DFT results

Within PBEsol, In<sub>5</sub>ScN<sub>6</sub> in R3, No. 146 (on the lattice of In5AlN6) is found to have a reciprocal of the direction-averaged inverse hole effective mass of 0.349 m_0.

Within PBEsol, Ti in Fm-3m, No. 225 is found to have a stiffness matrix element C44 of 57.09 GPa.

InGa<sub>2</sub>N<sub>3</sub> in Imm2, No. 44 was studied in GW (G0W0 from PBE), where its theoretical minimum direct energy gap equals 1.174 eV.

Within HSE06@PBE, alpha-Ga<sub>2</sub>O<sub>3</sub> (-2% biaxial strain in the (0001) plane) is found to have a theoretical minimum direct energy gap of 4.872 eV. When unstrained Ga2O3 (corundum, R-3c) is measured, the smallest direct gap is 5.32 eV.

CuPt-ordered In<sub>0.5</sub>Ga<sub>0.5</sub>Sb (+1% biaxial strain in the (0001) plane) was studied in LDA, where its lowest optical phonon frequency at Γ (imaginary shown as negative) equals 35.56 cm^-1.

Mg<sub>6</sub>SnO<sub>7</sub> in R-3m, No. 166 was studied in PBE (remark: doubtful: it includes the strain energy of another functional's geometry), where its enthalpy of formation equals -2.40 eV/atom.

WCoCu in P3112 (on the lattice of WCoAl) was studied in BLYP, where its D(E) averaged from about 0.2 eV below to about 0.2 eV above E<sub>F</sub> equals 1.082 states/eV per atom.

HfSn<sub>3</sub>O<sub>8</sub> in Pmmm, No. 47 was studied in LAK, where its reciprocal of the direction-averaged inverse hole effective mass equals 1.574 m_0.

CoAl in P-6m2 was studied in PBEsol, where its magnetic moment equals 0.29 μB/atom.

ReSeO<sub>6</sub> in P6/mmm, No. 191 was studied in SevenNet-l3i5 (machine-learned potential), where its atomic volume equals 14.2 Å^3/atom.

Hf<sub>2</sub>ZrS<sub>6</sub> in P-3m1, No. 164 (-2.25% biaxial strain in the (0001) plane) was studied in PBE+D3(BJ), where its cell length a equals 3.529 Å, its length of lattice vector c equals 17.36 Å, its density equals 5.680 g/cc, its average nearest-neighbor distance equals 2.526 Å, its shortest Hf–neighbor distance in the first coordination shell equals 2.521 Å and its distance from Hf to its farthest first-shell neighbor equals 2.521 Å.

Within PBEsol+SOC, GaAl<sub>3</sub>P<sub>2</sub>As<sub>2</sub> in Pm, No. 6 (+0.8% uniaxial strain along [001]) (remark: doubtful) is found to have an electron effective mass of 0.20 m_0.

Within RPBE, rock salt ZrN is found to have an atomic volume of 12.3 Å^3/atom. When it is measured, the volume is 11.99 Å³/atom (diffraction).

Within PET-OMat-S (machine-learned potential), NiGaZn<sub>2</sub> in P4/mmm, No. 123 (remark: without LO-TO splitting) is found to have a highest phonon wavenumber at q = 0 (without LO–TO splitting) of 218 cm^-1.

Within PBEsol, Sc<sub>2</sub>PbS<sub>4</sub> in Pnma, No. 62 (+1.2% biaxial strain in the (001) plane) is found to have a cell length a of 11.72 Å, a unit cell dimension b of 3.773 Å, a length of lattice vector c of 13.46 Å, a density of 4.748 g/cc, an average nearest-neighbor distance of 2.617 Å and a shortest S–neighbor distance in the first coordination shell of 2.519 Å. Measurements on Sc2PbS4 (Pnma) find a = 11.659, b = 3.753, c = 13.693 Å (diffraction, on the paper's own axes). Measurements on unstrained Sc2PbS4 (orthorhombic) find a density of 4.711 g/cm³ (X-ray density).

Sr2NiMoO6 in I4/m (+1% uniaxial strain along [100]) was studied in PBEsol (remark: doubtful), where its electron effective mass equals 0.65 m_0.